PBEsol run on CaNi₄Sb₂ [P4₂/mnm, #136] finished: formation energy from the elements = -0.35 eV/atom
PET-OMat-S (machine-learned potential) run on Ba₂SeTe (110) surface [P4/mmm, #123], film thickness 6.8 Å finished: surface energy γ = 0.23 J/m^2
LDA run on InGaB₂As₄ (010) surface [P1, #1], film thickness 7.4 Å finished: computed minimum vertical band gap = 0.854 eV
HSE06 run on cubic Y2O3 [Ia-3], Ta substituting for Y (site 1 of 2), 1 in 16 (remark: doubtful: the moment doesn't fit the electron count, so bands are partly filled on this k-mesh) finished: computed largest gap near E_F = 4.482 eV, computed HOMO-LUMO gap = 0.000 eV, total spin moment per cell = 1.75 Bohr magnetons, maximum spin magnetic moment on a single atom = 1.024 Bohr magnetons; vs measured: undoped Y2O3 (bixbyite, Ia-3): band gap 5.5 eV
r2SCAN run on Hf₃RhAu₂Al₃ [P6̄2m, #189] finished: formation energy from the elements = -0.79 eV/atom
LDA run on MoSi2-type Ti2Pd [I4/mmm], La substituting for Ti, 10% La finished: average DOS within approximately ±0.4 eV of the Fermi level = 0.890 states/eV per atom
HSE06 run on Ba₂Cu₃O₅ (010) surface [Immm, #71], film thickness 7.9 Å finished: work function = 4.09 eV
LDA run on InGaAlP₃ (010) surface [Cc, #9], film thickness 11.9 Å finished: computed minimum vertical band gap = 1.567 eV
LDA run on RhPt3 [Pm-3m], (111) surface, 4.5 Å film (remark: doubtful) finished: average DOS within approximately ±0.2 eV of the Fermi level = 2.227 states/eV per atom
HISS run on Cu₂SiS₃ [Cmc2₁, #36] finished: computed minimum vertical band gap = 3.258 eV; vs measured: Cu2SiS3 (Cc): band gap 2.56 eV (powder)
mBEEF run on Hf₂TlC [P6₃/mmc, #194], N-on-C substitution, 1 out of 8 (remark: doubtful: it includes the strain energy of another functional's geometry) finished: substitutional energy = -1.37 eV
optB88-vdW run on A15 Ta₃Sn, Au-on-Sn substitution, 1 out of 8 (remark: doubtful: it includes the strain energy of another functional's geometry) finished: substitutional energy = -0.39 eV
r2SCAN run on B₄P₃As (112̄0) surface [P3m1, #156], film thickness 4.8 Å finished: electron affinity = 5.51 eV
r2SCAN run on Hf₄SnC₂Bi [P6̄m2, #187], Al-on-Sn substitution, 1 out of 4 (remark: doubtful) finished: substitutional energy = 0.20 eV
LDA run on Ga7Al3 [P-1], Ge substituting for Ga (site 4 of 4), 1 in 28 (remark: doubtful: the cells may differ in a second way, such as a distortion that only some of them made, so their differences needn't come from the stated change) finished: average DOS within approximately ±0.4 eV of the Fermi level = 0.364 states/eV per atom
HSE06+D3 run on InGa₅Se₂S₄ [Cm, #8], nanosheet, 1L nanosheet finished: computed minimum vertical band gap = 3.161 eV
r2SCAN run on NaGeP [P6₃mc, #186], neutral P vacancy, supercell of 24 atoms finished: average nearest-neighbor outward relaxation at the defect site = 0.073 angstrom, displacement d_max of the most displaced host atom = 0.132 angstrom
SOGGA run on Sc₂IrCu [P4/mmm, #123] finished: average DOS within approximately ±0.4 eV of the Fermi level = 0.610 states/eV per atom
r2SCAN run on Be2Zn3SSe4 [I-4m2], neutral Zn-on-S antisite, 50-atom cell, from the pure elements finished: defect formation energy = 5.31 eV
r2SCAN run on CdInSbTe [R3m], As substituting for Sb, 1 in 7 finished: computed largest gap near E_F = 0.416 eV, computed HOMO-LUMO gap = 0.416 eV
HSE12s run on zeta-Cu₁₀Sn₃ [P6₃/m, #176] finished: average DOS within approximately ±0.4 eV of the Fermi level = 0.173 states/eV per atom
HSE06 run on Rh₂In₂Sn [P4/mbm, #127], Ge-on-Sn substitution, 1 out of 6 finished: substitutional energy = 0.23 eV
HSE06 run on Zr2C [P-3m1], neutral Zr vacancy, 27-atom cell, C-rich (remark: doubtful: it includes the strain energy of another functional's geometry) finished: defect formation energy = 3.86 eV
LDA run on WAg (100) surface [Cmme, #67], film thickness 6.3 Å finished: average DOS within approximately ±0.2 eV of the Fermi level = 0.573 states/eV per atom